First-principles data

cubic HgCsCl3 by PBE+D3 → bulk modulus 33 GPa
WAs in I41md by PET-OMAD-S (machine-learned potential) → bulk modulus 212 GPa
antiperovskite PdMn3N by SevenNet-0 (machine-learned potential) (remark: not the ground state) → bulk modulus 87 GPa
Ga3P2As in P3m1, No. 156, in the In3P2As lattice by DFT-PBEsol → bulk modulus 21 GPa
cubic zirconium(IV) carbide by AM05 → bulk modulus 236 GPa [experiment: bulk modulus = 227.9 GPa (NaCl type)]
CuAu-ordered In0.5Ga0.5Sb by DFT-r2SCAN → bulk modulus 47 GPa
NiCoFe2 in P4/mmm, No. 123 by MACE-MPA-0 (machine-learned potential) → bulk modulus 181 GPa
cubic germanium(II) telluride in Fm-3m, No. 225 by DFT-PBEsol → bulk modulus 56 GPa [experiment: GeTe (R3m): bulk modulus = 36.7 GPa (resonant ultrasound spectroscopy at room temperature)]